DFT (PBEsol) run on Zn3Se2Te in #157 finished: conduction-band effective mass = 0.09 m_e
PET-OMAD-S (machine-learned potential) run on Ca3Au2AgAl3 in #189 finished: shear modulus (VRH average) = 29.36 GPa, Young's modulus (Voigt–Reuss–Hill average) = 76.64 GPa, stiffness matrix element C11 = 98.08 GPa, stiffness matrix element C12 = 42.96 GPa, stiffness matrix element C13 = 52.65 GPa, stiffness matrix element C33 = 98.50 GPa
HSE06 hybrid DFT run on double perovskite Ca3WO6, (100)-plane biaxial strain: +0.5% finished: mean atomic volume = 13 Å3/atom [experiment: unstrained Ca3WO6 (P21/c): volume 12.91 Å³/atom (diffraction)]
PBEsol+SOC run on CaLa2MnO6 in #148 finished: magnetization M = 0.3 μ_B/atom
PET-OMAD-S (machine-learned potential) run on Mg2ZnAs2 in #72, [001] axis strained uniaxially by +3% finished: E_strain = 2.928 meV atom⁻¹, applied uniaxial stress (σ > 0 for tension) = 1.584 GPa
r2SCAN meta-GGA run on CrMg6 in #225 (remark: not the ground state) finished: formation enthalpy = 0.2 eV/atom
DFT (PBEsol) run on CeAuOS in #67 finished: mean atomic volume = 18 Å3/atom
HLE16 run on ordered Zn0.25Hg0.75S0.5Se0.5 in #42 finished: calculated band gap = 0.9 eV
DFT (PBEsol) run on AlBN2 in #156, (0001) biaxial strain, ε∥ = +1.5%, ε⊥ = 0 finished: min. optical phonon freq. at Γ (imag. as negative) = 301.5 cm^-1, mean electronic dielectric constant ε∞ = 4.963, isotropically averaged refractive index n(λ → ∞) = 2.228, signed birefringence (nε − nω) = -0.022
MACE-MPA-0 (machine-learned potential) run on CoNiAs in #216 finished: mean atomic volume = 13 Å3/atom
MACE-MPA-0 (machine-learned potential) run on Cd3SbBr3 in #6, using the Cd3SbI3 cell parameters finished: shear modulus (VRH average) = 4.06 GPa, Young's modulus (Voigt–Reuss–Hill average) = 10.37 GPa, Poisson's ratio (Voigt–Reuss–Hill average) = 0.277, longitudinal wave speed cL in a polycrystal = 1.859 km/s, transverse acoustic velocity vT in polycrystalline form = 1.032 km/s, ΘD (elastic) = 97.31 K
PET-OMat-S (machine-learned potential) run on Fe5Al6 in #71 (remark: without LO-TO splitting) finished: highest optical phonon frequency at Γ = 413 cm^-1